When Sr2MnO4 (space group I4/mmm, no. 139) (P = 6 GPa) is calculated with PBE, the volume is 12.6 Å³ per atom. Measurements on Sr2MnO4 (I4/mmm) at ambient pressure find a volume of 12.80 Å³/atom (diffraction). When YScGa2N4 (space group P2/m) (on the lattice of YScAl2N4) is calculated with LDA, the shear modulus (Hill average) is 112.4 GPa and the Young's modulus (Hill average) is 295.2 GPa. We ran PBEsol on ordered Si0.5Ge0.5 (space group Iba2, no. 45) and found that its longest distance from Si to its first shell of neighbours is 2.434 Å. We ran PET-OMat-S (machine-learned potential) on ordered GaP0.875Sb0.125 (space group Cm, no. 8) and found that its shear modulus (Hill average) is 43.10 GPa, its Young's modulus (Hill average) is 106.8 GPa, its Poisson's ratio (Hill average) is 0.239, its Vickers hardness (empirical estimate) is 6.508 GPa, its longitudinal speed of sound in a polycrystal is 5.441 km/s and its transverse speed of sound in a polycrystal is 3.186 km/s. We ran PBE on Hf2InC MAX phase (space group P63/mmc) (-1.2% uniaxial strain along [1-100]) and found that its density of states within about 0.2 eV of the Fermi level is 0.248 states/eV per atom, its energy relative to the unstrained cell is 2.052 meV/atom and its uniaxial stress, positive in tension is -3.106 GPa. We ran PET-OMAD-S (machine-learned potential) on 4H-SiC (biaxial ε∥ = -2.4%, (0001) plane) and found that its volume is 9.9 Å³ per atom. In the lab, unstrained SiC (R3m) shows a volume of 10.36 Å³/atom (diffraction). We ran PBE+U on Rb2V3O8 (space group P4bm) and found that its net moment is 0.08 μB per atom. When Er4Ni13B4 (space group Cmmm, no. 65) is calculated with PBE, the lattice constant a is 11.89 Å, the lattice constant b is 12.10 Å and the lattice constant c is 3.863 Å.